Computed values

* CrSi₂N₄ in R3m, (0001) face: r2SCAN specific surface energy 0.04 J/m^2
* Th₃Au₄Sn₄ in I4̄2m: HSE06 calculated direct gap E_g^dir 0.74 eV, calculated fundamental gap including spin–orbit effects 0.29 eV
* LaBiOS2 in P21/m: HSE06 calculated energy band gap 1.28 eV [experiment: LaBiOS2 (tetragonal layered, CeOBiS2 type, P4/nmm): band gap 1.0 eV (powder, diffuse reflectance)]
* Na₂Li₇Mg₃Au₆In₃Sn₃ in P3m1: r2SCAN+rVV10 V/N 18.2 Å³ per atom
* GeSi₂C₃ in Cmc2₁: DD-RSH-CAM with spin-orbit coupling calculated excess of the smallest direct bandgap over the fundamental bandgap at the DD-RSH-CAM level 0.00 eV
* Zr₄V₂W₃Re₃ in R3̄m, (112̄0) face: r2SCAN specific surface energy 3.11 J/m^2
* V₁₇S₃₂ in P3̄m1: r2SCAN calculated density 3.55 g cm⁻³, formation energy ΔE_cp relative to the most competing phases 28 meV per atom, atomisation energy per atom 4.61 eV/atom
* Ti₃W₃C₂N₄ in P6₃/mmc: r2SCAN compression modulus 346 GPa
* PtTl₆Se₂ in R3̄, (0001) face: r2SCAN+rVV10 E_vac − E_VBM 4.11 eV
* TiTaReAg in P4/nmm: r2SCAN V/N 16.5 Å³ per atom
* Li₆Hf₂TiN₆ in P3̄1m: r2SCAN heat of formation -1.30 eV/atom
* chalcopyrite ZnSiP₂: r2SCAN V/N 18.9 Å³ per atom
* ScNb₂Tc₂ in I4/mmm, (105) face: r2SCAN WF 4.46 eV
* kesterite-type Cu₂ZnSiTe₄: r2SCAN+rVV10 net spin moment 0.00 Bohr magnetons per atom
* B11 TiAg, (001) face, sites: 2: RPA, on RPBE's structures RPA adsorption energy of CO -0.01 eV
* Mo₃GaSi₅ in P3₂21: r2SCAN calculated density 6.76 g cm⁻³, formation energy ΔE_cp relative to the most competing phases 20 meV per atom, atomisation energy per atom 5.19 eV/atom, N(E_F) 0.27 per eV per atom
* rhombohedral perovskite LaAlO₃, neutral oxygen vacancy: PBEsol total magnetic moment difference (cell with one vacancy minus perfect cell) 0.00 Bohr magnetons
* In₃O₄ in Fd3̄m: r2SCAN net spin moment 0.00 Bohr magnetons per atom
* ScZr₂TaSnC₃ in P6₃mc, (101̄0) face: r2SCAN WF 3.47 eV
* Rb₄Sr₂ZrNbO₇N in Pc: r2SCAN+rVV10 modulus of rigidity (G) 43 GPa, Young's modulus E 107 GPa
* AgCu₂TaS₄ in P4̄2m: DD-r2SCANH with spin-orbit coupling calculated energy band gap 3.21 eV
* Ca2BiScO6 in P21/c: HSE06 calculated energy band gap 3.73 eV
* Ag₂BeSnO₄ in I4̄: r2SCAN+rVV10 V/N 12.8 Å³ per atom
* KMg₂(BF₄)F₄ in P2₁/m: HSE06 calculated direct gap E_g^dir 8.97 eV
* KSiF₅ in R3m, (011̄8) face: r2SCAN specific surface energy 0.11 J/m^2
* Y₂Mg₂B₂N₅Cl in R3̄m: DD-r2SCANH with spin-orbit coupling DD-r2SCANH minimum direct gap minus fundamental gap 0.49 eV
* Cs₂PbHf₂O₆ in P2₁/c: r2SCAN calculated direct gap E_g^dir 3.40 eV
* W₂RuN in P6̄m2, (202̄1) face: r2SCAN specific surface energy 3.33 J/m^2
* PbLa₂Sb₂Te₃ in Cmcm: r2SCAN+rVV10 net spin moment 0.00 Bohr magnetons per atom
* LiGaGe₂N₄ in I4̄: HSE06 V/N 10.9 Å³ per atom
* Ag₂CdSiTe₃S in Cm, (221) face: HSE06, as a correction to r2SCAN+rVV10 (remark: a learned potential puts a cut that couldn't be used 0.07 J/m² lower) ionisation potential at the HSE06 level 5.45 eV, HSE06 electron affinity 4.15 eV
* LiSbS₂ in Pnma: the RPA on parting layers (on PBEsol's orbitals, with r2SCAN+D4's spacing and relaxation) ACFDT-RPA exfoliation energy E_exf 46.3 meV Å⁻²